According to SG4, Mg₃In₂Si₃ [Immm] has an electronic density of states near the Fermi level (within about 0.2 eV) of 0.330 states/eV per atom.
According to WC, UPSe [P4/nmm] has an electronic density of states near the Fermi level (within about 0.2 eV) of 1.899 states/eV per atom, a spin polarization near the Fermi level of 79.47 % and a maximum local spin moment of 1.835 Bohr magnetons. Measurements on it find an ordered moment of 1.35 μB (for U, 4 K, neutron powder diffraction).